As measured, Rb2SnBr6 (Fm-3m) has a = 10.6 Å (J1_1 (K2PtCl6 type), diffraction). vdW-DF2 predicts that vacancy-ordered double perovskite Rb₂SnBr₆ (space group Fm-3m, no. 225) has a length of lattice vector a of 10.957 Å. In the lab, HfRh3 (Pm-3m) shows a = 3.911 Å (Cu3Au type). RPBE predicts that HfRh3 (space group Pm-3m) has a length of lattice vector a of 3.972 Å. CAM-B3LYP gives Ag₂PdO₂ (space group Immm, no. 71) (geometry: r2SCAN) a calculated band gap of 4.14 eV. LAK gives NaCrSi₂O₆ (space group C2/c, no. 15) a net magnetization of 0.30 μB/atom. Experiment gives AuTeI (P21/c) a volume of 32.36 Å³/atom (diffraction). HSEsol predicts that AuTeI (space group P2₁/c, no. 14) has a cell volume per atom of 33.3 Å^3/atom. In experiments on NiSO4 (Cmcm), a = 5.155, b = 7.842, c = 6.338 Å (diffraction, on the paper's own axes). revPBE+D3 predicts that NiSO₄ (space group Cmcm, no. 63) (remark: D3 may have made this false) has a length of lattice vector a of 5.217 Å, a unit-cell parameter b of 7.873 Å and a unit-cell parameter c of 6.302 Å. LAK gives Li₃Al₂ (space group R-3m, no. 166) a cell volume per atom of 16.0 Å^3/atom. In experiments on CdCO3 (R-3c), the volume is 11.39 Å³/atom (diffraction). PET-OMat (a learned potential that was trained on PBE), at its own relaxed structure and not DFT's gives otavite (CdCO₃) (space group R-3c, no. 167) a cell volume per atom of 12.1 Å^3/atom. Experimentally, LiB3O5 (Pna21) has a = 8.445, b = 7.365, c = 5.156 Å (273 K, diffraction, on the paper's own axes). rev-vdW-DF2 gives LBO (LiB₃O₅) (space group Pna2₁, no. 33) a length of lattice vector a of 8.387 Å, a unit-cell parameter b of 7.373 Å and a unit-cell parameter c of 5.220 Å. Experiment gives NbO2 (I41/a) a band gap of 0.88 eV. LAK gives alpha-NbO2 (space group I41/a) a calculated band gap of 0.96 eV. When Tl3VS4 (I-43m) is measured, the band gap is 1.76 eV (cubic, photoconductivity). G₀W₀@HSE06 predicts that Tl₃VS₄ (space group I-43m, no. 217) (geometry optimized at the r²SCAN+rVV10 level) has a calculated lowest direct bandgap of 2.98 eV. HSE06 hybrid DFT gives Ta (space group Im-3m) a net magnetization of 0.00 μB/atom.